Simulation summary

MnTe2 (Cmce), +1.6% biaxial strain in the (001) plane, other dimensions held | LDA | DOS near E_F (about ±0.2 eV): 0.734 states/eV per atom | spin polarization P close to the Fermi level: -48.68 % | largest atomic spin magnetic moment: 2.384 μ_B | E_strained − E_unstrained: 3.821 meV per atom | mean in-plane stress σ_∥ (positive = tensile): 1.618 GPa; vs experiment: unstrained MnTe2 (Pa-3): ordered moment = 4.28 μB (for Mn, at 4 K)
orthorhombic Al3 Co3 Ta1 Ti1 (Pmm2) | PBEsol | DOS near E_F (about ±0.2 eV): 0.767 states/eV per atom
tetragonal Fe1 Mn1 Se2 (P-4m2), +3% uniaxial deformation along [001] | LDA | DOS near E_F (about ±0.2 eV): 0.879 states/eV per atom | average v_F: 2.369 10⁵ m/s | spin polarization P close to the Fermi level: 6.05 % | largest atomic spin magnetic moment: 1.742 μ_B
monoclinic Hf2 Nb1 Te6 (C2/m) | LDA | DOS near E_F (about ±0.2 eV): 0.534 states/eV per atom
tetragonal Ni2 Rh1 W1 (P4/mmm) | PBEsol | DOS near E_F (about ±0.2 eV): 1.353 states/eV per atom | average v_F: 2.150 10⁵ m/s | arithmetic mean of the Voigt and Reuss shear moduli: 91.35 GPa | Young's modulus (Voigt–Reuss–Hill average): 247.4 GPa | elastic stiffness c11: 411.7 GPa | elastic stiffness c12: 223.4 GPa
Ti2FeIr2CuGa2 (P-4m2), -1.5% biaxial strain in the (001) plane | AM05 | DOS near E_F (about ±0.2 eV): 0.537 states/eV per atom | largest atomic spin magnetic moment: 0.000 μ_B
Au6In (R-3), at 5 GPa | AM05 | DOS near E_F (about ±0.2 eV): 0.317 states/eV per atom
orthorhombic Ag1 Cu1 In1 Sn1 (Pmm2) | LDA | DOS near E_F (about ±0.2 eV): 0.350 states/eV per atom
tetragonal Au3 Gd1 Li2 (P4/mmm) | HSEsol | DOS near E_F (about ±0.2 eV): 0.353 states/eV per atom | spin polarization P close to the Fermi level: 11.41 % | largest atomic spin magnetic moment: 7.177 μ_B
Pt3Al4 (R-3m), on the lattice of Rh3Al4 | PBEsol | DOS near E_F (about ±0.2 eV): 0.333 states/eV per atom
tetragonal Nb3 Ta4 W1 (P4/mmm), -0.8% uniaxial deformation along [100] | r2SCAN | DOS near E_F (about ±0.2 eV): 1.220 states/eV per atom | E_strained − E_unstrained: 0.529 meV per atom | uniaxial tensile stress (negative in compression): -1.192 GPa
orthorhombic Co1 Mo5 W2 (Pmmm) | r²SCAN+rVV10 | DOS near E_F (about ±0.2 eV): 0.573 states/eV per atom | spin polarization P close to the Fermi level: 11.81 % | largest atomic spin magnetic moment: 1.818 μ_B